We ran DFT (PBEsol) on As2MgNa2Zn (P-4m2, no. 115) and found that its lattice constant a is 4.222 Å, its lattice constant c is 7.109 Å, its density is 3.741 g/cm³, its mean distance to the nearest neighbour is 2.750 Å, its shortest distance from Zn to its first shell of neighbours is 2.625 Å and its longest distance from Zn to its first shell of neighbours is 2.625 Å.
Experimentally, HgS (phase not stated) has a formation enthalpy of -58.2 kJ/mol, or -0.302 eV/atom (298 K). We ran DFT (PBEsol) on HgS (P63mc, no. 186) (P63mc configuration 1 prior to optimization) and found that its energy of formation is -0.2 eV per atom.
We ran SevenNet-l3i5 (machine-learned potential) on O10Ta3V (Pm, no. 6) and found that its lowest optical phonon at the zone centre (negative if imaginary) is -214.3 cm⁻¹.
When GeO2Pb (P4mm, no. 99) is calculated with PBE0@PBE, the calculated band gap is 2.3 eV.
When ordered Cd0.5Zn0.5O (Cm, no. 8) (relaxed from Cm polymorph 2) is calculated with r2SCAN+rVV10 (remark: doubtful: it includes the strain energy of another functional's geometry), the energy relative to the Cm (form 1) structure is -6.35 meV/atom.
We ran DFT (LDA) on MnSb (P63/mmc, no. 194) (at a pressure of 7.5 GPa) and found that its density of states within about 0.2 eV of the Fermi level is 1.305 states/eV per atom, its mean Fermi velocity is 2.283 10⁵ m/s and its spin polarisation near the Fermi level is -58.59 %.
When ordered Li0.5Na0.5Br (P4/mmm, no. 123) is calculated with DFT (PBE), the mean electron mass is 0.31 electron masses.
We ran PBE+D3(BJ) on Mo2ReS8W (Pmm2, no. 25) (-0.75% uniaxial deformation along [001]) and found that its volume is 17 Å³ per atom.
When HfO6Sr2Ti (I4/m, no. 87) is calculated with SevenNet-l3i5+D3(BJ) (machine-learned potential), the volume is 13 Å³ per atom.
When sinoite (N2OSi2) (-2.4% biaxial strain parallel to (001), zero out-of-plane strain) is calculated with DFT (PBEsol) (remark: doubtful), the hole mass (harmonic mean over directions) is 2.774 m_e.
We ran DFT (PBEsol) on ordered Sn0.4Si0.6 (Cm, no. 8) ((001) in-plane biaxial strain of +2%) and found that its lowest optical phonon at the zone centre (negative if imaginary) is 61.16 cm⁻¹.
We ran SevenNet-l3i5 (machine-learned potential) on Co3NiSi8 (Cmmm) and found that its volume is 13 Å³ per atom.
We ran PBEsol+D3 on In4P3As (Cm) (remark: doubtful: the gap is so narrow that the bands may be inverted) and found that its mean electron mass is 0.03 electron masses.
We ran DFT (PBE) on ordered W0.5Mo0.5C (P63/mmc, no. 194) ((0001) in-plane biaxial strain of -1.5%) and found that its density of states within about 0.2 eV of the Fermi level is 0.267 states/eV per atom.
When HfVO4 (Cm) is calculated with PW91 (remark: doubtful: it includes the strain energy of another functional's geometry), the energy of formation is -2.8 eV per atom.
Measurements on LiNbO3 (R3c) find a volume of 10.62 Å³/atom (300 K, diffraction). We ran DFT (PBE) on LiNbO3 (R3m) and found that its volume is 13 Å³ per atom.
When In2N8Sc5Y (R3m, no. 160) (+3% uniaxial deformation along [11-20]) is calculated with DFT (PBE), the hole mass (harmonic mean over directions) is 0.472 m_e, the energy relative to the unstrained cell is 10.05 meV/atom and the uniaxial stress, positive in tension is 8.528 GPa.
We ran DFT (r2SCAN) on rutile O2Sn (P42/mnm, no. 136) ((110) in-plane biaxial strain of +1.5%) and found that its strain normal to the (110) plane is -0.560 %.
We ran DFT (PBE) on MoRuSe2Te2 (P2/m, no. 10) (at a pressure of 1 GPa) and found that its calculated band gap is 0.0 eV.
When BiLaO6Ti2 (R32, no. 155) (at a pressure of 7.5 GPa) is calculated with DFT (PBEsol), the volume is 12 Å³ per atom.
When Ni5Au3 (I4/mmm) (-3% biaxial strain in the (110) plane, other dimensions held) is calculated with DFT (PBE), the calculated band gap is 0.0 eV.
We ran rVV10 on As2Ge2Te5 (P-3m1, no. 164) (P-3m1 ordering, 0% unlike pairs) and found that its volume is 29 Å³ per atom.
When ordered HgSe0.75Te0.25 (Cm, no. 8) is calculated with DFT (LDA) (remark: doubtful), the lattice constant a is 16.16 Å.
We ran MACE-MPA-0 (machine-learned potential) on MnCo7 (Cmm2) (+1% uniaxial strain along [100]) and found that its volume is 11 Å³ per atom.
We ran MACE-MPA-0+D3(BJ) (machine-learned potential) on FeOCl-type BrNTi (uniaxial strain ∥ [001]: -4.5%, transverse dimensions constant) and found that its lowest optical phonon at the zone centre (negative if imaginary) is 84.32 cm⁻¹.
When CuSe (F-43m) is calculated with DFT (PBEsol), the bulk modulus is 81 GPa.
We ran DFT (PBE) on BaO8Sc2Si2 (P-3, no. 147) and found that its mean electron mass is 0.55 electron masses.
We ran rev-vdW-DF2 on C5GePb2Si4 (P3m1, no. 156) and found that its calculated band gap is 0.0 eV.
When Ta3BiN4O4 (Cm) is calculated with rSCAN (remark: doubtful), the hole mass (harmonic mean over directions) is 1.163 m_e.
In the lab, unstrained PbS (Fm-3m) shows a volume of 25.86 Å³/atom (120 K, diffraction). We ran MACE-MPA-0 (machine-learned potential) on B1 PbS ((001) in-plane biaxial strain of +1.5%) and found that its volume is 28 Å³ per atom.
We ran DFT (PBEsol) on Ag3Ni (Pmm2, no. 25) and found that its volume is 15 Å³ per atom.
When ordered Mg0.5Cd0.5Te (R3m, no. 160) ((0001) in-plane biaxial strain of +1.5%) is calculated with GLLB-SC, the hole mass (harmonic mean over directions) is 0.398 m_e.